Simulation summary

Calculations on CaMoO4 [P4/nbm, no. 125] with DFT-r2SCAN yield a volume per atom of 12.8 A^3/atom. In the lab, CaMoO4 (I41/a) shows a volume of 12.98 Å³/atom (diffraction).